Simulation summary

Ru$_{4}$Ge$_{3}$Si (#146)
functional: PET-OMat-S+D3(BJ) (machine-learned potential)
V/N: 13.8 Å3/atom

NbWMo2 (Fm-3m)
functional: PET-OMat-S (machine-learned potential)
V/N: 16.4 Å3/atom

ZrSiO$_{4}$ (#216)
functional: PBE
mass per unit volume: 2.135 g/cm³
mean NN distance: 1.695 Å
experiment: ZrSiO4 (zircon, I41/amd): density 4.6 g/cm³ (natural zircon sand grains)

GaIn$_{2}$AsSb$_{2}$ (#44)
functional: PBE
maximum distance from Sb to its first-shell neighbors: 2.870 Å

wurtzite ZnS (#186), started as wurtzite
functional: PBE
compression modulus: 70 GPa
experiment: bulk modulus 76.4 GPa (single crystal)

Ge$_{3}$Hf$_{3}$N$_{8}$ (#146)
functional: PBE
computed min. direct gap: 1.249 eV

MnCrO$_{3}$F$_{2}$ (#63)
functional: r2SCAN
largest local magnetic moment (spin contribution): 4.440 μB

Ti$_{3}$WO$_{8}$ (#21), -1.5% biaxial strain in the (010) plane
functional: SevenNet-l3i5 (machine-learned potential)
elastic strain energy: 3.768 meV per atom
mean in-plane normal stress in the tension-positive convention: -3.187 GPa

ZnPtSr (#46), -0.8% biaxial strain in the (001) plane
functional: PBE
V/N: 22.5 Å3/atom

Ni$_{3}$PdSi$_{4}$ (#6), +1.2% uniaxial strain along [001]
functional: PET-OMat-S (machine-learned potential)
V/N: 12.9 Å3/atom

SnSi9 (I-4m2), +1% uniaxial strain along [001], other dimensions held
functional: PBE0
computed min. direct gap: 1.548 eV

ZrNCl, two-dimensional (2D) nanosheet, +1.5% uniaxial strain in its plane, at right angles to a shortest lattice vector, other dimensions held
functional: PBE0@PBE
computed band gap E$_{g}$: 3.83 eV

Pb$_{3}$Ge$_{5}$ (#156), on the lattice of Sn3Ge5
functional: PBE
density of states N(E) averaged over approximately E$_{F}$ ± 0.2 eV: 0.282 states/eV per atom

FeC$_{2}$N$_{2}$Te$_{2}$ (#12)
functional: r2SCAN+rVV10
hole effective mass (harmonic mean over directions): 2.070 m_0

Zr$_{2}$TiGe (#166)
functional: revPBE
remark: not the ground state
density of states N(E) averaged over approximately E$_{F}$ ± 0.4 eV: 1.113 states/eV per atom
largest local magnetic moment (spin contribution): 0.755 μB

PtHg2GaPb2 (R-3m)
functional: PBEsol
computed band gap E$_{g}$: 0.00 eV

1T-HfSe$_{2}$, at 1 GPa
functional: HSE06
computed band gap E$_{g}$: 0.85 eV
experiment: HfSe2 (P-3m1) at ambient pressure: band gap 1.1 eV

NiCoFe (#156)
functional: r2SCAN
density of states N(E) averaged over approximately E$_{F}$ ± 0.2 eV: 0.972 states/eV per atom
average electron speed at the Fermi level: 2.998 10⁵ m/s
spin polarization near the Fermi level: -72.75 %
largest local magnetic moment (spin contribution): 2.766 μB

SrAl2ZrO6 (R32)
functional: PBEsol
remark: doubtful
hole effective mass (harmonic mean over directions): 1.931 m_0

SnGeBi$_{4}$Te$_{8}$, two-dimensional (2D) nanosheet, +2% uniaxial strain along a shortest lattice vector
functional: PBEsol
lattice constant a: 4.411 Å
cell parameter along the b axis: 7.476 Å
mean NN distance: 3.023 Å
thickness t measured between outermost atomic centres: 10.99 Å
minimum first-shell distance around Te: 2.993 Å
maximum distance from Te to its first-shell neighbors: 3.279 Å

ZnHgMg$_{2}$O$_{4}$ (#99)
functional: LDA
remark: doubtful
density of states N(E) averaged over approximately E$_{F}$ ± 0.2 eV: 0.051 states/eV per atom

PtSnS$_{2}$Se$_{2}$, two-dimensional (2D) nanosheet, +2% uniaxial strain in its plane, at right angles to a shortest lattice vector
functional: rev-vdW-DF2
remark: doubtful
electron affinity χ: 4.64 eV

Li7NbO6 (R3)
functional: PET-OMAD-S (machine-learned potential)
compression modulus: 95 GPa

TaWTi2Si4 (Pmm2)
functional: LAK
density of states N(E) averaged over approximately E$_{F}$ ± 0.2 eV: 0.379 states/eV per atom